With r2SCAN+U, we obtain for Ni$_{30}$BiLiO$_{32}$ in P4/mmm, no. 123 a V/N of 9.4 Å3/atom.

With an optimally tuned hybrid (PBE-based), we obtain for BiGa$_4$In$_{12}$P$_{15}$ in P$\bar{4}$m2, no. 115 an optimally tuned short-range exact-exchange fraction of 23.5 % and a spread of the WF selected for tuning of 3.68 Å².

Calculations on Zn$_{15}$OsC$_{16}$O$_{48}$ in R$\bar{3}$, no. 148 with HSE06 yield a calculated band gap including spin-orbit coupling of 2.33 eV.

With r2SCAN, we obtain for LiBiMg7Sn3O16 in P1 a crystallographic density D$_x$ of 5.07 g/cc, an energy above the lowest-energy combination of other phases of 10 meV per atom and a cohesive energy per atom of 4.86 eV atom⁻¹.

Calculations on a (0001)-oriented Pd$_4$Ni$_9$SiTe$_{25}$ surface in P3, no. 143 with the study of adsorption in HSE06 (starting from r2SCAN's structures) yield a HSE06 ΔE$_{ads}$(S) of -0.49 eV.

With r2SCAN, we obtain for a (001)-oriented Al$_2$Ru$_2$Ca$_2$B surface in C2/m, no. 12 a surface energy per unit area of 0.65 J m⁻².

With r2SCAN, we obtain for TaS$_2$ in P6$_3$/mmc, no. 194 (remark: the magnetic order is undecided) a highest magnetic moment on any atom of 0.33 μB, a magnetic polarization J of 0.14 T, an absolute DOS spin polarization at E$_F$ of 55 % and an E(lowest non-FM order) − E(FM) of 1 meV per magnetic atom.

With r2SCAN, we obtain for Ni$_6$Mg$_2$C in Fm$\bar{3}$m, no. 225 a compression modulus of 173 GPa.

With r2SCAN, we obtain for Hf$_8$Sc$_7$NdN$_{16}$ in R$\bar{3}$m, no. 166 a compression modulus of 236 GPa.

Calculations on Lu2Si2O7 in C2/m with HSE06 yield a calculated band gap of 6.49 eV. In experiments on it, the optical gap is 7.15 eV (10 K, exciton peak in synchrotron VUV luminescence excitation).

Calculations on cubic La$_2$O$_3$ in Ia$\bar{3}$, no. 206 with r2SCAN yield a degree of elongation of the equilibrium particle shape of 1, a Wulff shape flatness of 1, a Wulff-averaged surface energy of 0.75 J m⁻², a ΔE$_f$ (5 nm particle) of -3.558 eV atom⁻¹ and a sphericity of the Wulff shape of 0.85.

Calculations on a (011)-oriented CrNiO$_4$ surface in Cmcm, no. 63 with r2SCAN+U yield an ionization energy of 7.65 eV.

With r2SCAN, we obtain for Cr$_8$Se$_{13}$ in P3, no. 143 a G of 33 GPa and a Young's modulus of 83 GPa.

Calculations on 1T-TiSe2 in P-3m1 with r2SCAN+D4 yield a compression modulus of 33 GPa.

With r2SCAN, we obtain for HfPbO$_4$ in Cmmm, no. 65 a crystallographic density D$_x$ of 9.36 g/cc, an energy above the lowest-energy combination of other phases of 30 meV per atom and a cohesive energy per atom of 5.78 eV atom⁻¹.

With r2SCAN+rVV10, we obtain for BCsKRbS5Sn in P-1 a V/N of 28.8 Å3/atom.

Calculations on Hf$_2$Sc$_2$Ba$_4$O$_{11}$ in P4/mmm, no. 123 with r2SCAN yield a heat of formation of -3.53 eV atom⁻¹.

With r2SCAN+U+rVV10, we obtain for Cu$_2$Gd$_3$CsO$_6$ in R$\bar{3}$m, no. 166 a highest magnetic moment on any atom of 6.85 μB, a magnetic polarization J of 0.00 T and an E(lowest non-FM order) − E(FM) of -5 meV per magnetic atom.

With r2SCAN, we obtain for BaWO4 in P21/c a G of 33 GPa and a Young's modulus of 84 GPa.

With r2SCAN, we obtain for ordered W$_{0.5}$Mo$_{0.5}$O$_3$ in Pc, no. 7 a heat of formation of -2.19 eV atom⁻¹.

With r2SCAN, we obtain for monoclinic BaBiO3 in C2/m a heat of formation of -2.00 eV atom⁻¹.

With r2SCAN, we obtain for LiMg3VSi3P8 in P-4 a net magnetic moment μ of 0.00 Bohr magnetons per atom.

Calculations on MnCoSr$_2$Si$_2$O$_{10}$ in P2$_1$/c, no. 14 with r2SCAN yield a heat of formation of -2.56 eV atom⁻¹.

Calculations on GaCl$_3$ in C2/m, no. 12 with r2SCAN, averaged at 300 K, over all directions yield a mean hole effective mass m$_h$* of 5.17 m_0.